In the lab, HfO2 (P21/c) shows a volume of 11.53 Å³/atom (diffraction). We ran MACE-MPA-0+D3(BJ) (machine-learned potential) on hafnium oxide (HfO2) in C2/m, no. 12 and found that its average volume per atom is 14.5 A^3/atom.
When Ga4B2P4SbAs in C222, no. 21 is calculated with DFT-PBEsol, the average volume per atom is 18.5 A^3/atom.